Calculated properties

In experiments on SnSe (orthorhombic (GeS-type, Pnma)), the ionisation energy is 4.92 eV ((100) face, XPS secondary cut-off). At the DFT-LDA level, a sheet of α-SnSe (space group Pnma) (2 layers) shows an ionization energy of 4.76 eV.
At the r2SCAN meta-GGA level, a neutral Ge interstitial in BaRh6Ge4 (space group P-6m2) (33-atom cell) shows a density of states N(E) averaged over approximately E_F ± 0.4 eV of 0.377 states/eV per atom.
According to DFT (PBEsol), W_{Cu} in infinite-layer CuSrO2 (substitution level 1/8) has a density of states N(E) averaged over approximately E_F ± 0.4 eV of 0.187 states/eV per atom.
According to vdW-DF2, neutral Vac_{Pb} in a sheet of PbIn2F4 (supercell size: 28 atoms) (remark: doubtful) has a total spin moment per cell of 0.349 μB and a maximum local spin moment of 0.088 μB.
According to MS-PBEl, Bi_{Ni} in L12 Ni3Pt (space group Pm-3m, No. 221) (substitution level 1/24) (remark: doubtful: it includes the strain energy of another functional's geometry) has a substitutional energy of 1.25 eV.
At the r2SCAN meta-GGA level, SnTi2O6(10-11) (space group P-31m, No. 162) (film thickness 12.4 Å) shows a surface energy γ of 0.95 J/m^2.
According to r2SCAN meta-GGA, the (100) surface of AuAsTe (space group C2/m) (5.9 Å film) has an electron work function of 4.41 eV.
At the MACE-MPA-0+D3(BJ) (machine-learned potential) level, SnGeBi4Te8 (space group Cm, No. 8) shows a lowest optical-branch frequency at the BZ center (negative for an imaginary mode) of 35.60 cm-1.
At the PET-OMAD-S (machine-learned potential) level, a neutral Te vacancy in La6Bi3SbTe2 (space group C2/m) (36-atom cell, from the pure elements) shows an E_f of 3.14 eV.
According to r2SCAN meta-GGA, the (100) surface of La2PdO2 (space group I4/mmm) (7.9 Å film) has a calculated lowest direct bandgap of 0.670 eV.
According to HSE06 hybrid DFT, LiSiGeAs3 (space group Cc, No. 9) has a mixing energy relative to LiGe2As3 and LiSi2As3 in the Imm2 structure of -1.569 meV atom⁻¹.
According to B3PW91, Sb substituting for Ge in Mg3ZnGe2O8 (space group R-3m) (1 in 4) (remark: doubtful: the moment doesn't fit the electron count, so bands are partly filled on this k-mesh) has a calculated width of the largest electronic gap close to E_F of 1.891 eV, a calculated HOMO-LUMO gap of 0.000 eV, a total spin moment per cell of 0.778 μB and a maximum local spin moment of 0.242 μB.
According to DFT-LDA, neutral Vac_{Ba} in SrBaSiO4 (space group P21/m, No. 11) (supercell size: 28 atoms) has a calculated width of the largest electronic gap close to E_F of 4.487 eV and a calculated HOMO-LUMO gap of 0.000 eV.
At the LAK level, Ba4SrMg3Si4 (space group Pm) (remark: doubtful: it includes the strain energy of another functional's geometry) shows a formation enthalpy of -0.33 eV/atom.
According to PET-OMat-S (machine-learned potential), S_{As} in In4P2AsSb (space group I-42m, No. 121) (substitution level 1/4) has a substitutional energy of -0.48 eV.
At the DFT-LDA level, GaMg2Ge(010) (space group P21/m, No. 11) (film thickness 4.0 Å) shows a density of states N(E) averaged over approximately E_F ± 0.2 eV of 0.203 states/eV per atom.